## Pr3In2Sn3 (space group Cmcm)
r2SCAN meta-GGA results
volume: 28.2 Å3/atom

## Co4InO8 (space group F-43m)
r2SCAN meta-GGA results
volume: 10.4 Å3/atom

## Ba6Mo3O14 (space group P3)
r2SCANh results
volume: 18.2 Å3/atom

## Mg3ZnSe4 (space group Pmn21)
r2SCAN+rVV10 results
volume: 25.1 Å3/atom

## Mg2CdIn5 (space group Pbam)
r2SCAN meta-GGA results
volume: 23.6 Å3/atom

## KCaAg2Te4 (space group I4mm)
r2SCAN+rVV10 results
volume: 28.5 Å3/atom

## Cr3Si-type Nb3Os
r2SCAN meta-GGA results
volume: 17.0 Å3/atom
experiment: volume = 16.93 Å³/atom (diffraction)

## Ag2FeSiSe4 (space group Pmn21)
r2SCAN meta-GGA results
volume: 24.1 Å3/atom

## chalcopyrite ZnGeSb2 (space group I-42d)
r2SCAN meta-GGA results
volume: 28.5 Å3/atom

## P (space group P63/mmc)
r2SCAN+D4 results
volume: 24.5 Å3/atom
experiment: P (Cmce): volume = 19.03 Å³/atom (293 K, diffraction)

## Sc4Mg3Zn (space group P4/mmm)
GGA-PBEsol results
volume: 21.4 Å3/atom

## V5Se4 (space group C2/m)
r2SCAN meta-GGA results
volume: 18.4 Å3/atom

## CuAlSeS (space group I212121)
B3LYP results
volume: 21.1 Å3/atom

## In3TeSe3 (space group R-3)
r2SCAN+rVV10 results
volume: 29.6 Å3/atom

## YSc2Zn (space group Pnma)
r2SCAN meta-GGA results
volume: 24.0 Å3/atom

## titanium dioxide (space group Imma)
r2SCAN meta-GGA results
volume: 10.4 Å3/atom
experiment: TiO2 (P42/mnm): volume = 10.40 Å³/atom (diffraction)

## Ag2AsS2 (space group Pc)
r2SCAN+rVV10 results
volume: 20.9 Å3/atom
experiment: volume = 21.05 Å³/atom (diffraction)

## strontium pyroantimonate (space group Imma)
r2SCAN+U results
volume: 13.6 Å3/atom

## LiNb13O33 (space group C2/m)
r2SCANh results
volume: 13.9 Å3/atom

## TbNi6Ge4 (space group R-3m)
r2SCAN meta-GGA results
volume: 13.3 Å3/atom

## Cu3V2O8 (space group P21/c)
r2SCAN+U results
volume: 11.5 Å3/atom
experiment: volume = 11.40 Å³/atom (diffraction)

## Ca2RhIrO6 (space group C2/m)
r2SCAN meta-GGA results
volume: 11.2 Å3/atom

## γ-cobalt metavanadate
r2SCAN+U results
volume: 11.1 Å3/atom
experiment: volume = 11.04 Å³/atom (diffraction)

## Ga4GeSb2Te (space group I-42m)
r2SCAN meta-GGA results
volume: 27.7 Å3/atom